{"compound": "tetragonal ordered Hf0.75Ti0.25O2", "space_group": "No. 123", "method": "DFT-PBE", "E_form [eV per atom]": -3.3}
{"compound": "InGaN2", "space_group": "Cm", "system": "+1% uniaxial strain along [001]", "method": "DFT-PBEsol", "mean atomic volume [Å3/atom]": 13}
{"compound": "monoclinic ordered BiSbSe1.5S0.5Te", "space_group": "No. 8", "method": "DFT (LDA)", "total-energy difference E − E(ordered Pm) [meV per atom]": -1.198}
{"compound": "cubic CoMnOsSi", "space_group": "No. 216", "method": "MACE-MPA-0 (machine-learned potential)", "B0 [GPa]": 219}
{"compound": "monoclinic MnSbSe2I", "space_group": "No. 12", "system": "+1.5% (001) biaxial strain", "method": "DFT-PBE", "mean atomic volume [Å3/atom]": 29, "measured": "unstrained MnSbSe2I (C2/m): volume 27.15 Å³/atom (153 K, diffraction)"}
{"compound": "cubic Co2NiSe4", "space_group": "No. 227", "system": "using the NiCo2S4 cell parameters", "method": "DFT-r2SCAN", "mean nearest-neighbour (NN) spacing [Å]": 2.167, "⟨d⟩ from the Se site to its 4 NNs [Å]": 2.226}
{"compound": "rhombohedral ordered In0.8Al0.2P", "space_group": "No. 160", "system": "+1% uniaxial deformation along [0001]", "method": "DFT-PBEsol", "a [Å]": 4.089, "length of lattice vector c [Å]": 50.73, "density [g cm⁻³]": 4.348, "mean nearest-neighbour (NN) spacing [Å]": 2.490, "shortest P nearest-neighbour distance [Å]": 2.370, "maximum first-shell bond length around phosphorus [Å]": 2.570}
{"compound": "Hg4SiS6", "space_group": "Cc", "method": "DFT-PBEsol", "remark": "doubtful", "mean atomic volume [Å3/atom]": 23, "measured": "volume 22.96 Å³/atom (diffraction)"}